Relaxed structures from a DFT study of Ti on Ga's site in GaAs (F-43m)

They can include metastable forms, forms that only their symmetry keeps from distorting, and reference structures, such as a clean host or a free molecule. Many lattices were held, and may come from another functional.

A supercell with the defect (32 As, 31 Ga and 1 Ti atoms, charge -1, net moment 2 μB), relaxed in r2SCAN:
64
Lattice="0 11.3437 0 -11.3437 0 0 0 0 11.3437" pbc="T T T"
Ga -5.671 -0.001 0
Ti 0 -0.001 0
Ga -8.499 2.844 0.025
Ga -5.672 5.671 0
Ga 0 5.671 0
Ga -2.844 8.499 0.025
As -4.247 1.416 1.417
As -1.417 4.247 1.417
As -7.077 4.266 1.42
As -9.926 7.095 1.417
As -4.266 7.076 1.42
As -7.096 9.926 1.417
As -9.891 1.452 1.452
As -1.452 9.89 1.452
Ga -8.499 0.025 2.844
Ga -11.318 2.844 2.844
Ga -5.667 2.831 2.832
Ga -8.512 5.675 2.832
Ga -2.832 5.667 2.832
Ga -5.676 8.511 2.832
Ga -0.025 8.499 2.844
Ga -2.844 11.318 2.844
As -1.417 1.416 4.248
As -9.926 9.926 4.248
As -7.077 1.42 4.267
As -9.923 4.266 4.267
As -4.252 4.252 4.252
As -7.091 7.09 4.252
As -1.42 7.076 4.266
As -4.266 9.922 4.267
Ga -5.672 -0.001 5.672
Ga 0 -0.001 5.672
Ga -8.512 2.831 5.676
Ga -2.832 2.831 5.667
Ga -5.672 5.671 5.672
Ga 0 5.671 5.672
Ga -8.512 8.511 5.667
Ga -2.832 8.511 5.676
As -9.926 1.416 7.096
As -4.267 1.42 7.077
As -7.091 4.252 7.091
As -1.42 4.266 7.077
As -9.923 7.076 7.077
As -4.252 7.09 7.091
As -7.077 9.922 7.077
As -1.417 9.926 7.096
Ga -2.844 0.025 8.499
Ga -5.676 2.831 8.512
Ga -0.025 2.844 8.499
Ga -8.512 5.667 8.512
Ga -2.831 5.675 8.512
Ga -11.318 8.499 8.499
Ga -5.667 8.511 8.512
Ga -8.499 11.318 8.499
As -7.096 1.416 9.927
As -1.452 1.452 9.891
As -9.926 4.247 9.927
As -4.266 4.266 9.923
As -7.077 7.076 9.923
As -1.417 7.095 9.927
As -9.891 9.89 9.891
As -4.247 9.926 9.927
Ga -2.844 2.844 11.318
Ga -8.499 8.499 11.319

A supercell with the defect (108 As, 107 Ga and 1 Ti atoms, charge -1, net moment 2 μB), relaxed in r2SCAN:
216
Lattice="0 17.0155 0 -17.0155 0 0 0 0 17.0155" pbc="T T T"
Ga -11.353 0 0
Ga -5.662 0.001 -0.001
Ti 0 0 0
Ga -14.168 2.847 0.028
Ga -8.508 2.835 0
Ga -11.333 5.683 0.001
Ga -5.682 5.683 -0.001
Ga 0 5.663 0
Ga -14.18 8.508 0
Ga -8.507 8.508 -0.001
Ga -2.835 8.508 0
Ga -11.333 11.333 -0.001
Ga -5.682 11.333 0.001
Ga 0.001 11.354 -0.001
Ga -8.507 14.18 0
Ga -2.847 14.169 0.026
As -9.927 1.417 1.418
As -4.246 1.418 1.417
As -1.418 4.246 1.418
As -12.741 4.274 1.42
As -7.09 4.254 1.419
As -15.598 7.088 1.418
As -9.919 7.096 1.421
As -4.254 7.09 1.419
As -12.761 9.926 1.419
As -7.096 9.92 1.421
As -1.417 9.927 1.417
As -4.274 12.742 1.419
As -15.598 12.77 1.417
As -9.926 12.761 1.419
As -12.77 15.598 1.418
As -7.088 15.598 1.417
As -15.56 1.455 1.455
As -1.458 15.558 1.458
Ga -14.169 0.028 2.845
Ga -8.507 0 2.835
Ga -16.988 2.847 2.845
Ga -11.342 2.838 2.838
Ga -5.665 2.83 2.829
Ga -14.177 5.673 2.838
Ga -8.506 5.672 2.836
Ga -2.829 5.665 2.829
Ga -11.344 8.51 2.836
Ga -5.671 8.506 2.836
Ga 0 8.508 2.835
Ga -8.509 11.344 2.836
Ga -2.837 11.343 2.837
Ga -14.186 11.351 2.829
Ga -11.35 14.186 2.829
Ga -5.673 14.178 2.838
Ga -0.026 14.169 2.847
Ga -2.847 16.989 2.847
As -1.417 1.418 4.246
As -15.598 15.598 4.246
As -12.742 1.419 4.275
As -7.09 1.419 4.254
As -15.596 4.273 4.275
As -9.923 4.256 4.256
As -4.252 4.252 4.252
As -12.76 7.092 4.256
As -7.089 7.089 4.255
As -1.419 7.09 4.254
As -15.597 9.926 4.254
As -9.926 9.926 4.255
As -4.256 9.923 4.256
As -1.419 12.742 4.274
As -12.764 12.764 4.252
As -7.092 12.76 4.256
As -9.926 15.596 4.254
As -4.274 15.596 4.274
Ga -11.333 0.001 5.682
Ga -5.682 -0.001 5.682
Ga 0.001 0.001 5.662
Ga -14.177 2.838 5.674
Ga -8.506 2.836 5.671
Ga -2.829 2.83 5.665
Ga -11.343 5.672 5.672
Ga -5.669 5.669 5.669
Ga 0.001 5.683 5.682
Ga -14.179 8.51 5.671
Ga -8.507 8.508 5.671
Ga -2.836 8.506 5.671
Ga -11.346 11.347 5.669
Ga -5.672 11.344 5.672
Ga -0.001 11.333 5.682
Ga -14.186 14.186 5.665
Ga -8.509 14.179 5.671
Ga -2.837 14.178 5.673
As -15.598 1.417 7.089
As -9.92 1.421 7.096
As -4.254 1.419 7.09
As -12.76 4.256 7.093
As -7.089 4.255 7.089
As -1.419 4.254 7.09
As -15.595 7.096 7.096
As -9.925 7.09 7.091
As -4.255 7.089 7.089
As -12.76 9.926 7.089
As -7.09 9.925 7.09
As -1.421 9.92 7.096
As -15.597 12.761 7.09
As -9.926 12.76 7.089
As -4.256 12.76 7.092
As -12.761 15.596 7.09
As -7.096 15.595 7.096
As -1.417 15.598 7.088
Ga -14.18 0 8.508
Ga -8.507 0.001 8.507
Ga -2.835 0 8.507
Ga -11.344 2.836 8.51
Ga -5.671 2.837 8.506
Ga 0 2.835 8.508
Ga -14.179 5.671 8.51
Ga -8.508 5.671 8.508
Ga -2.836 5.672 8.506
Ga -11.344 8.508 8.508
Ga -5.671 8.508 8.507
Ga 0.001 8.508 8.507
Ga -14.179 11.344 8.506
Ga -8.507 11.344 8.507
Ga -2.836 11.344 8.509
Ga -11.344 14.179 8.506
Ga -5.671 14.179 8.509
Ga 0 14.18 8.507
As -12.762 1.419 9.926
As -7.096 1.421 9.92
As -1.418 1.417 9.927
As -15.597 4.254 9.926
As -9.927 4.255 9.927
As -4.256 4.256 9.923
As -12.761 7.088 9.927
As -7.091 7.09 9.925
As -1.421 7.096 9.919
As -15.595 9.919 9.92
As -9.925 9.925 9.925
As -4.255 9.926 9.926
As -12.76 12.759 9.923
As -7.089 12.76 9.926
As -1.419 12.761 9.926
As -15.598 15.598 9.927
As -9.919 15.595 9.919
As -4.254 15.596 9.926
Ga -11.333 -0.001 11.333
Ga -5.682 0.001 11.333
Ga -8.51 2.836 11.344
Ga -2.838 2.838 11.342
Ga -11.347 5.669 11.347
Ga -5.672 5.672 11.343
Ga -0.001 5.683 11.333
Ga -14.179 8.506 11.344
Ga -8.508 8.508 11.344
Ga -2.836 8.51 11.344
Ga -11.343 11.343 11.343
Ga -5.669 11.347 11.346
Ga 0.001 11.333 11.333
Ga -14.177 14.177 11.342
Ga -8.506 14.179 11.344
Ga 0 0 11.353
Ga -14.186 2.829 11.351
Ga -2.829 14.186 11.35
As -4.275 1.419 12.742
As -1.42 4.274 12.741
As -15.596 12.741 12.742
As -12.741 15.596 12.741
As -15.599 1.417 12.77
As -9.926 1.419 12.762
As -12.765 4.251 12.765
As -7.093 4.256 12.76
As -15.597 7.089 12.762
As -9.927 7.088 12.761
As -4.256 7.092 12.76
As -12.76 9.922 12.76
As -7.089 9.926 12.76
As -1.419 9.926 12.761
As -9.923 12.759 12.76
As -4.252 12.764 12.764
As -7.09 15.596 12.761
As -1.418 15.598 12.77
Ga -8.508 0 14.18
Ga -2.845 0.028 14.169
Ga -11.351 2.829 14.186
Ga -5.674 2.838 14.177
Ga -0.028 2.847 14.168
Ga -14.186 5.665 14.186
Ga -8.51 5.671 14.179
Ga -2.838 5.673 14.177
Ga -11.344 8.506 14.179
Ga -5.671 8.51 14.179
Ga 0 8.508 14.18
Ga -14.177 11.341 14.177
Ga -8.506 11.345 14.179
Ga -2.829 11.351 14.186
Ga -16.988 14.17 14.169
Ga -11.342 14.177 14.177
Ga -5.665 14.186 14.186
Ga -14.168 16.988 14.168
As -12.77 1.417 15.599
As -7.089 1.417 15.598
As -1.455 1.455 15.56
As -15.599 4.246 15.599
As -9.926 4.254 15.597
As -4.275 4.273 15.596
As -12.762 7.089 15.597
As -7.096 7.096 15.595
As -1.418 7.088 15.598
As -15.598 9.927 15.598
As -9.92 9.919 15.595
As -4.254 9.926 15.597
As -12.742 12.741 15.596
As -7.09 12.761 15.597
As -1.417 12.77 15.598
As -15.56 15.561 15.56
As -9.927 15.598 15.598
As -4.246 15.598 15.598
Ga -2.845 2.847 16.988
Ga -14.169 14.17 16.988

A supercell with the defect (32 As, 31 Ga and 1 Ti atoms, charge -1, net moment 2 μB), relaxed in HSE06 with r2SCAN's correction to the forces for the k-mesh:
64
Lattice="0 11.3332 0 -11.3332 0 0 0 0 11.3332" pbc="T T T"
Ga -5.667 -0.001 0.001
Ga -8.49 2.843 0.027
Ga -5.666 5.667 0
Ga -0.001 5.666 0.001
Ga -2.843 8.491 0.028
As -4.243 1.415 1.416
As -1.416 4.243 1.416
As -7.068 4.265 1.418
As -9.918 7.09 1.416
As -4.263 7.07 1.418
As -7.09 9.918 1.416
As -9.87 1.464 1.465
As -1.458 9.875 1.458
Ga -8.49 0.025 2.846
Ga -11.308 2.843 2.846
Ga -5.662 2.829 2.829
Ga -8.504 5.671 2.829
Ga -2.83 5.663 2.83
Ga -5.671 8.503 2.83
Ga -0.028 8.491 2.843
Ga -2.842 11.305 2.842
As -1.416 1.415 4.243
As -4.248 4.249 4.248
As -7.084 7.085 4.248
As -9.918 9.918 4.243
As -7.068 1.421 4.264
As -9.913 4.265 4.264
As -1.418 7.07 4.263
As -4.263 9.915 4.263
Ga -5.666 0 5.666
Ga -0.001 -0.001 5.667
Ga -8.505 2.828 5.672
Ga -2.829 2.829 5.662
Ga -5.667 5.666 5.667
Ga 0 5.667 5.666
Ga -8.504 8.504 5.662
Ga -2.83 8.503 5.671
As -9.918 1.415 7.09
As -4.264 1.421 7.068
As -7.085 4.249 7.085
As -1.418 4.265 7.068
As -9.913 7.07 7.069
As -4.248 7.085 7.084
As -7.068 9.915 7.068
As -1.416 9.918 7.09
Ga -2.846 0.025 8.49
Ga -5.672 2.828 8.505
Ga -0.027 2.843 8.49
Ga -8.505 5.662 8.505
Ga -2.829 5.671 8.504
Ga -11.308 8.487 8.49
Ga -5.662 8.504 8.504
Ga -8.49 11.306 8.49
As -7.09 1.415 9.918
As -1.465 1.464 9.869
As -9.918 4.243 9.918
As -4.264 4.265 9.913
As -7.069 7.07 9.913
As -1.416 7.09 9.918
As -9.869 9.868 9.869
As -4.243 9.918 9.918
Ti -11.331 0.002 11.331
Ga -2.846 2.843 11.308
Ga -8.49 8.487 11.308

A supercell with the defect (32 As, 31 Ga and 1 Ti atoms, charge -1, net moment 2 μB), relaxed in PBEsol with r2SCAN's correction to the forces for the k-mesh:
64
Lattice="0 11.3667 0 -11.3667 0 0 0 0 11.3667" pbc="T T T"
Ga -5.684 0 0
Ti 0 0 0
Ga -8.52 2.846 0.022
Ga -5.684 5.683 0
Ga 0 5.683 0
Ga -2.847 8.52 0.022
As -9.932 1.435 1.434
As -4.257 1.42 1.419
As -7.094 4.273 1.423
As -1.419 4.258 1.419
As -9.947 7.11 1.419
As -4.272 7.094 1.423
As -7.109 9.947 1.419
As -1.434 9.932 1.434
Ga -8.52 0.021 2.847
Ga -11.346 2.846 2.847
Ga -5.679 2.837 2.838
Ga -8.53 5.687 2.838
Ga -2.838 5.679 2.838
Ga -5.688 8.529 2.838
Ga -0.022 8.52 2.847
Ga -2.847 11.345 2.847
As -7.094 1.423 4.272
As -1.419 1.42 4.257
As -9.943 4.273 4.272
As -4.261 4.262 4.261
As -7.105 7.106 4.261
As -1.423 7.094 4.272
As -9.947 9.947 4.257
As -4.272 9.944 4.272
Ga -5.684 0 5.684
Ga 0 0 5.684
Ga -8.53 2.837 5.688
Ga -2.838 2.837 5.679
Ga -5.684 5.683 5.684
Ga 0 5.683 5.684
Ga -8.53 8.529 5.679
Ga -2.838 8.529 5.688
As -9.947 1.42 7.109
As -4.272 1.423 7.094
As -7.105 4.262 7.105
As -1.423 4.273 7.094
As -9.943 7.094 7.094
As -4.261 7.106 7.105
As -7.094 9.944 7.094
As -1.419 9.947 7.109
Ga -2.847 0.021 8.52
Ga -5.688 2.837 8.53
Ga -0.022 2.846 8.52
Ga -8.53 5.679 8.53
Ga -2.838 5.687 8.53
Ga -11.346 8.52 8.52
Ga -5.679 8.529 8.53
Ga -8.52 11.345 8.52
As -7.109 1.42 9.947
As -1.434 1.435 9.932
As -9.947 4.258 9.947
As -4.272 4.273 9.943
As -7.094 7.094 9.943
As -1.419 7.11 9.947
As -9.932 9.932 9.932
As -4.257 9.947 9.947
Ga -2.847 2.846 11.346
Ga -8.52 8.52 11.346
